DFT results

Crystal  Space group  System  Functional  Calculated minimum direct band gap [eV]  measured
Zn4MgO5  No. 160  +1% (0001) biaxial strain  PBEsol  0.898  Zn0.8Mg0.2O (alloy, Fm-3m): smallest direct gap = 4.73 eV (film, abstract says band gap)